When BaLa2Ga2As4 [C2/c] is calculated with DFT (r2SCAN), the V/N is 28 Å^3/atom.
When CoRhZrTe6 [Cm] is calculated with r2SCAN+rVV10, the V/N is 26 Å^3/atom.
When Hf2MnCo [Fm-3m] is calculated with DFT (r2SCAN), the V/N is 16 Å^3/atom.
When Dy2PdGeO6 [P21/c] is calculated with DFT (r2SCAN), the V/N is 13 Å^3/atom.
We ran r2SCAN+rVV10 on LaNi2Au3Sb4 [P21/m] and found that its V/N is 21 Å^3/atom.
When Pt2In3Al [Ibam] is calculated with DFT (r2SCAN), the V/N is 21 Å^3/atom.
Measurements on CaF2 (Fm-3m) find a volume of 13.58 Å³/atom (diffraction). We ran DFT (r2SCAN) on CaF2 [Pnma] and found that its V/N is 12 Å^3/atom.
When Cu2MnTiO6 [P2/m] is calculated with r2SCAN+U, the V/N is 10 Å^3/atom.
We ran r2SCAN+rVV10 on SrSc2TiS6 [C2/m] and found that its V/N is 24 Å^3/atom.
We ran r2SCAN+rVV10 on CoGa2Se3 [P63/mmc] and found that its V/N is 21 Å^3/atom.
When SrTiC [P4/nmm] is calculated with DFT (r2SCAN), the V/N is 26 Å^3/atom.
When Mg2NiSn [F-43m] is calculated with r2SCAN+rVV10, the V/N is 17 Å^3/atom.
We ran DFT (r2SCAN) on Ta5W2Fe6 [R-3m] and found that its V/N is 14 Å^3/atom.
We ran DFT (r2SCAN) on Nb8Si [Cmcm] and found that its V/N is 18 Å^3/atom.
Experimentally, CuRh2O4 (I41/amd) has a volume of 10.76 Å³/atom (295 K, diffraction). When tetragonal spinel CuRh2O4 is calculated with r2SCAN+U, the V/N is 11 Å^3/atom.
We ran HSE06+D3 on WOI2 [Pmmn] and found that its V/N is 27 Å^3/atom.